First-principles data

Pb4Sn3Se7 (space group R-3m) was studied in r²SCAN, where its volume equals 28.3 Å³ per atom. ordered Sc<sub>0.75</sub>Ga<sub>0.25</sub>N (space group P4/mmm, #123) was studied in SevenNet-l3i5 (machine-learned potential), where its volume equals 11.2 Å³ per atom. Zn<sub>2</sub>InN (space group Cmcm, #63) was studied in PET-MAD-S 1.6 (machine-learned potential), where its volume equals 16.0 Å³ per atom. Within LDA, CsTiSSe (space group Pmm2, #25) is found to have a volume of 31.2 Å³ per atom. When CuAlO2 (R-3m) at ambient pressure is measured, the volume is 10.04 Å³/atom (diffraction). Within PBE, CuAlO2 (space group R3m) (at 4.5 GPa) is found to have a volume of 9.6 Å³ per atom. In the lab, Zr3GeO8 (I-42m) shows a volume of 10.91 Å³/atom (diffraction). Zr<sub>3</sub>GeO<sub>8</sub> (space group Pmm2, #25) was studied in rigid-ion Morse (force field) (remark: doubtful: it relaxed to a cell whose proportions differ from the given one's by over 8%), where its volume equals 11.2 Å³ per atom. Experiment gives Fe (Im-3m) a volume of 11.78 Å³/atom (diffraction). Within PBE, hcp iron is found to have a volume of 10.2 Å³ per atom. Within PBE, Li<sub>2</sub>FeTe<sub>2</sub> (space group P-4m2, #115) (spins alternating (001) planes) is found to have a volume of 25.7 Å³ per atom.